Calculations on trigonal BaZnO₂ [P3₁21] (ε_biax = -1.6% in the (101̄0) plane) with HSE yield an average volume per atom of 16.6 A^3/atom. Experimentally, unstrained BaZnO2 (P3121) has a volume of 17.00 Å³/atom (diffraction).
With GGA-PBEsol, we obtain for tetragonal USn₃ [P4/mmm] an average volume per atom of 23.6 A^3/atom. When USn3 (Pm-3m) is measured, the volume is 24.38 Å³/atom (diffraction).
Calculations on Y3Au2Mg3 [P-62m] with r²SCAN yield a formation enthalpy of -0.55 eV per atom.
With LDA, we obtain for trigonal CuZnTe₂ [P3m1] a DOS within ~0.2 eV of EF of 0.503 states/eV per atom and a Fermi velocity averaged over the Fermi surface of 4.634 10⁵ m/s.
Calculations on orthorhombic C₆H₁₈AlCl₃N₂ [Pnma] (under uniaxial strain of -1% in the [100] direction) with HSE06+D3 yield an a of 9.342 Å, a lattice parameter b of 9.918 Å, a unit-cell parameter c of 12.88 Å, a density ρ of 1.400 g cm⁻³, an average nearest-neighbor distance of 1.259 Å and a minimum distance from Al to its nearest neighbors of 2.163 Å. Experiment gives C6H18AlCl3N2 (Pnma) a = 9.645, b = 9.994, c = 12.918 Å (203 K, diffraction, on the paper's own axes).
With PET-MAD-S 1.6 (machine-learned potential), we obtain for tetragonal KTlCl₄ [I4₁/a] (ε_biax = +1.5% in the (100) plane) a strain energy per atom of 0.625 meV per atom and an average in-plane stress (σxx + σyy)/2 (tensile > 0) of 0.226 GPa.
Calculations on In7GaSe4S4 [P3m1] (at 2 GPa) with SCAN+rVV10 yield a harmonic mean of the directional hole effective masses of 0.265 m0.
Calculations on Mg2ZnCdO4 [C2/m] with GGA-PBEsol yield a shear sound speed (polycrystalline) of 3.584 km/s and an elastic Debye temperature θD of 545.6 K.
With HISS, we obtain for AmCl2 [P21/c] a maximum atom-resolved spin moment of 6.550 Bohr magnetons.
Calculations on hexagonal K₂ZrF₆ [P6̄2m] (using the K₂UF₆ cell parameters) with r²SCAN yield a bulk modulus B of 32 GPa.
Calculations on Cu2ZnGeS3Te [Cm] with GGA-PBEsol yield an average volume per atom of 20.0 A^3/atom.
With PET-OMat-S (machine-learned potential), we obtain for ZrTa5Si4 [P4/m] an average volume per atom of 16.3 A^3/atom.
Calculations on VB3 [R-3m] with HSE (remark: doubtful: it includes the strain energy of another functional's geometry) yield a formation enthalpy of -0.56 eV per atom.
Calculations on In4Se3 [Pnnm] (+1.8% shear strain between [010] and [001]) with HSE yield an average nearest-neighbor distance of 2.714 Å, a minimum distance from In to its nearest neighbors of 2.639 Å and a maximum distance from In to its first-shell neighbors of 3.578 Å.
With PET-OMAD-S (machine-learned potential), we obtain for Cu2HgSiSeS2Te [Cm] a formation enthalpy of -0.28 eV per atom.
With r²SCAN, we obtain for hexagonal TiPdGe [P6̄2m] (under uniaxial strain of +0.8% in the [0001] direction) an average volume per atom of 15.6 A^3/atom. Measurements on unstrained TiPdGe (P-62m) find a volume of 15.52 Å³/atom (293 K, diffraction).